Computed values

CsRbK2BeAs2 (R3m) by TM => average volume per atom 36.8 Å3/atom
Ga2PSb (R3m) by vdW-DF-cx => average volume per atom 24.4 Å3/atom
CdCl6RhTl (P312), under biaxial strain of +1% in the (10-10) plane by DFT-r2SCAN => average volume per atom 28.8 Å3/atom
Br4Cl3I (Imm2) by HSE06+D3(BJ) (remark: doubtful: it relaxed to a cell whose proportions differ from the given one's by over 8%) => average volume per atom 30.5 Å3/atom
N (P42/mnm) by r²SCAN+D3(BJ) (remark: doubtful: two programs disagree under rev-vdW-DF2) => average volume per atom 19.1 Å3/atom
InLa2SbTe6 (Cm) by r²SCAN+D3(BJ)-ATM => average volume per atom 37.2 Å3/atom
C2MoW (Amm2) by DFT-r2SCAN => average volume per atom 10.4 Å3/atom
Heusler Co2MnSn by r²SCAN+rVV10 => average volume per atom 13.0 Å3/atom [lab value: volume 13.57 Å³/atom (diffraction)]
B4 magnesium oxide by DFT-r2SCAN => average volume per atom 11.7 Å3/atom [lab value: MgO (Fm-3m): volume 9.34 Å³/atom (diffraction)]
CuHf2P3 (P-4m2) by OFR2 => average volume per atom 16.1 Å3/atom
Mg2Pb4Se5Te (P3m1) by DFT-r2SCAN => average volume per atom 35.1 Å3/atom
RbK3Po2 (P-4m2) by r²SCAN+D3(BJ)-ATM => average volume per atom 49.3 Å3/atom
ReTa5 (P4/mmm) by HSEsol => average volume per atom 17.0 Å3/atom
lead(II) iodide (PbI2) (Pnma) by DFT (LDA) => average volume per atom 35.1 Å3/atom [lab value: PbI2 (R-3m): volume 41.84 Å³/atom (diffraction)]
NbSi2Ti (C2/m) by DFT-PBEsol => average volume per atom 14.9 Å3/atom
F8Li5Y (I-4m2) by DFT-r2SCAN => average volume per atom 9.9 Å3/atom
GeO8SiSn2 (I-4m2) by SevenNet-l3i5+D3(BJ) (machine-learned potential) => average volume per atom 11.3 Å3/atom
Al3Ru2 (I4/mmm) by BEEF-vdW => average volume per atom 13.9 Å3/atom
Al5BN4P2 (P3m1) by PET-MAD-S 1.6 (machine-learned potential) => average volume per atom 12.1 Å3/atom
GaIn2P2Sb (P3m1) by DFT-r2SCAN => average volume per atom 26.9 Å3/atom
BeHgMg2S4 (R3m) by DFT (LDA) => average volume per atom 20.5 Å3/atom
AuMgSr2 (Amm2) by r²SCAN+SOC => average volume per atom 33.5 Å3/atom
C3NTa6 (R3) by MACE-MPA-0 (machine-learned potential) => average volume per atom 12.8 Å3/atom
GePTl (P3m1) by DFT-r2SCAN => average volume per atom 26.0 Å3/atom